First-principles data

HfV<sub>4</sub>C<sub>4</sub>P (No. 139) was studied in MACE-MPA-0 (machine-learned potential), where its ΔE<sub>f</sub> equals -0.21 eV atom⁻¹.
Sc4Co3 (R-3m) was studied in HSE, where its lowest q = 0 optical phonon frequency ν<sub>opt</sub> (minus sign if imaginary) equals 135.5 cm^-1.
Within GGA-PBEsol, Zr<sub>2</sub>Nb<sub>3</sub>CrN<sub>6</sub> (No. 156) (nonmagnetic calculation) is found to have a volume of 10.6 A^3/atom.
ordered Si<sub>0.5</sub>Ge<sub>0.5</sub>S<sub>2</sub> (No. 82) (-1% (100) biaxial strain) was studied in MS1, where its conduction-band effective mass equals 0.99 mₑ.
Within r²SCAN, Hg<sub>2</sub>ZnTe<sub>3</sub> (No. 164) is found to have a volume of 26.7 A^3/atom.
SrMgSi (No. 62) was studied in HSE, where its calculated min. direct gap equals 0.400 eV.
Mn<sub>2</sub>Co<sub>3</sub>Pt<sub>4</sub>Ni<sub>3</sub> (No. 10) (+4.5% (001) biaxial strain) was studied in GGA-PBEsol, where its d<sub>max</sub> from Ni to its first coordination shell equals 2.856 Å and its lattice strain perpendicular to the (001) planes equals -6.569 %.
Within rSCAN, VNbTaO<sub>6</sub> (No. 102) (FM state) is found to have a net magnetization of 0.33 μ_B/atom.
Pt<sub>3</sub>Fe<sub>3</sub>Cu<sub>2</sub> (No. 65) was studied in HSE, where its calculated E<sub>gap</sub> equals 0.00 eV.
AgC<sub>5</sub>N<sub>6</sub>H<sub>3</sub> (No. 14) ([001] axis strained uniaxially by +2.4%) was studied in r²SCAN, where its lattice parameter b equals 12.40 Å, its c-axis lattice parameter equals 14.85 Å, its D<sub>calc</sub> equals 2.606 g/cc, its ⟨d<sub>NN</sub>⟩ equals 1.292 Å, its shortest bond length from H to its first coordination sphere equals 1.083 Å and its d<sub>max</sub> from H to its first coordination shell equals 1.086 Å. Experimentally, AgC5N6H3 (P21/c) has a = 3.546, b = 12.373, c = 14.679 Å (single crystal, single-crystal X-ray diffraction, on the paper's own axes).
Within rVV10, NbMo<sub>3</sub>SSe<sub>7</sub> (No. 156) is found to have a D<sub>calc</sub> of 6.262 g/cc, a ⟨d<sub>NN</sub>⟩ of 2.565 Å, an a of 3.375 Å, a c-axis lattice parameter of 25.96 Å and an average of the 6 shortest interatomic distances from the Nb site of 2.613 Å.
Within r2SCAN+D3(BJ), C<sub>10</sub>H<sub>4</sub>F<sub>3</sub>NO<sub>2</sub>S (No. 14) (pressure: 6 GPa) (remark: doubtful) is found to have an orientationally averaged effective hole mass (harmonic average) of 4.097 mₑ.
K<sub>3</sub>SF (No. 221) was studied in PBEsol+D3(BJ), where its elastic tensor component C<sub>44</sub> equals 11.92 GPa, its Poisson's ratio (Hill) equals 0.255, its longitudinal wave speed c<sub>L</sub> in a polycrystal equals 4.815 km/s, its aggregate shear-wave velocity V<sub>S</sub> equals 2.760 km/s and its θ<sub>D</sub> from elastic constants equals 318.8 K.
Within MACE-MPA-0+D3(BJ) (machine-learned potential), S2As2O9 (P21/c) (at 0.5 GPa) is found to have a volume of 14.2 A^3/atom. Measurements on S2As2O9 (P21/c) at ambient pressure find a volume of 14.13 Å³/atom (diffraction).
Sn3O4 (P21/c) (+3% biaxial strain in the (100) plane, other dimensions held) was studied in rev-vdW-DF2, where its strain energy equals 12.23 meV per atom and its mean biaxial stress (tension positive) equals 3.947 GPa.
Within SevenNet-l3i5 (machine-learned potential), BaZn (No. 62) (remark: doubtful: it relaxed to a cell whose proportions differ from the given one's by over 8%) is found to have a volume of 36.1 A^3/atom.
Within HSE, FrLi3S2 (P-3m1) is found to have a calculated min. direct gap of 3.727 eV and an orientationally averaged effective hole mass (harmonic average) of 2.771 mₑ.
Within r²SCAN, CoAuSn (No. 139) (pressure: 12 GPa) is found to have a density of states within about 0.2 eV of the Fermi energy of 0.649 states/eV per atom.
Within PET-OMat-S (machine-learned potential), Cs2Pt4SeS5 (Cm) is found to have a K<sub>0</sub> of 27 GPa.
Within r²SCAN, CmPt<sub>2</sub> (No. 227) ([111] axis strained uniaxially by +1%) is found to have a density of states within about 0.2 eV of the Fermi energy of 0.394 states/eV per atom, a spin polarization P close to the Fermi level of 21.57 % and a largest on-site spin moment of 6.589 μB.
Cu<sub>3</sub>AsS<sub>3</sub>Se (No. 40) was studied in WC, where its density of states within about 0.4 eV of the Fermi energy equals 0.273 states/eV per atom.
LaZnGa (No. 74) was studied in HISS+SOC, where its density of states within about 0.2 eV of the Fermi energy equals 0.379 states/eV per atom.
Within LAK, HfTa<sub>2</sub>C (No. 63) (remark: doubtful: it includes the strain energy of another functional's geometry) is found to have a ΔE<sub>f</sub> of -0.35 eV atom⁻¹.
InScO<sub>3</sub> (No. 160) was studied in r²SCAN, where its volume equals 12.9 A^3/atom.
C10H18Br2N4S2Sn (P-1) (at 1 GPa) was studied in DD-PBE0, where its calculated E<sub>gap</sub> equals 5.57 eV.
Within PBE+U, CsScFe<sub>2</sub>F<sub>10</sub> (No. 51) is found to have a ΔE<sub>f</sub> of -3.16 eV atom⁻¹.
Within CHGNet 0.3.0 (machine-learned potential), Sr<sub>3</sub>Ca<sub>3</sub>HfO<sub>8</sub> (No. 12) ([001] axis strained uniaxially by -1%) is found to have a strain energy of 0.574 meV per atom and a tension-positive uniaxial stress of -1.132 GPa.
Within PET-MAD-S 1.6 (machine-learned potential), ordered GeS<sub>0.2</sub>Te<sub>0.8</sub> (No. 12) is found to have a K<sub>0</sub> of 53 GPa.
Within r²SCAN, In<sub>5</sub>GaAlP<sub>7</sub> (No. 160) (+2.4% (0001) biaxial strain, out-of-plane dimension fixed) is found to have a calculated E<sub>gap</sub> of 0.82 eV.
SnIn<sub>4</sub>Se<sub>7</sub> (No. 164) was studied in HSE (remark: doubtful: it includes the strain energy of another functional's geometry), where its ΔE<sub>f</sub> equals -0.54 eV atom⁻¹.
Sc<sub>4</sub>ZrN<sub>5</sub> (No. 87) was studied in PET-OMAD-S (machine-learned potential), where its lowest q = 0 optical phonon frequency ν<sub>opt</sub> (minus sign if imaginary) equals 232.1 cm^-1.
Co<sub>2</sub>RuAl<sub>4</sub> (No. 160) was studied in GGA-PBEsol, where its calculated E<sub>gap</sub> equals 0.00 eV.